Calculated properties

Compound; Space group; Case; experimental value; Method; Remark; Result
delafossite ScCuO2; R-3m; at 2.5 GPa; -; DFT (PBEsol); doubtful; "mean phonon thermal conductivity κph at a temperature of 300 K 13.03 W m-1 K-1; in-plane (⊥ c) lattice thermal conductivity at 300 K 13.27 W m-1 K-1; κL along the c axis at 300 K 12.54 W m-1 K-1; average κL at 300 K (isotopically pure) 13.15 W m-1 K-1"
antifluorite potassium sulfide; -; under 4 GPa; -; DFT (PBEsol); -; "ν_VRH 0.383; polycrystalline longitudinal sound velocity 4.798 km s⁻¹; polycrystalline shear wave velocity 2.093 km s⁻¹; elastic Debye temperature θD 231.0 K"
BaAlSiH; P3m1; -; -; revPBE+D3(BJ); -; atomic volume 20.2 A^3/atom
ordered W0.5Mo0.5Ge2; P4/mmm; -; -; DFT (PBE); -; mean density of states in a window of roughly ±0.2 eV centred on EF 0.290 states/eV per atom
zinc-blende AlP; F-43m; +1.5% shear strain between [001] and [110]; -; GFN1-xTB (tight binding); -; "E_strain 0.726 meV atom⁻¹; shearing stress 0.721 GPa"
Ta; Im-3m; -; -; optB88-vdW; -; "mean density of states in a window of roughly ±0.2 eV centred on EF 1.366 states/eV per atom; mean Fermi velocity ⟨vF⟩ 5.888 10⁵ m/s"
Heusler InAu2Hf; -; -; -; DFT-LDA; -; ΔEf -0.49 eV atom⁻¹
B3 zinc oxide; -; +3% (111) biaxial strain; unstrained ZnO (P63mc): volume = 11.90 Å³/atom (293 K, diffraction); DFT (PBEsol); -; atomic volume 12.2 A^3/atom
beta-tin; -; under 3 GPa; Sn (I41/amd) at ambient pressure: volume = 27.05 Å³/atom (diffraction); PET-MAD-S 1.6 (machine-learned potential); -; atomic volume 26.1 A^3/atom
dimanganese boride; I4/mcm; at the lattice parameters of Ni2B; -; DFT-LDA; -; mean density of states in a window of roughly ±0.2 eV centred on EF 0.894 states/eV per atom
AlB2-type TaB2; P6/mmm; at 3 GPa; -; DFT (PBE); -; "mean density of states in a window of roughly ±0.2 eV centred on EF 0.349 states/eV per atom; mean Fermi velocity ⟨vF⟩ 8.559 10⁵ m/s"
MgKSb; P4/nmm; -; a = 4.812, c = 8.202 Å; DFT (PBEsol); -; "lattice parameter along the a axis 4.781 Å; unit-cell parameter c 8.217 Å; crystal density 3.274 g/cm^3; average distance from each atom to its closest neighbor 3.141 Å; Sb–neighbour distance averaged over the 4 closest atoms 2.915 Å"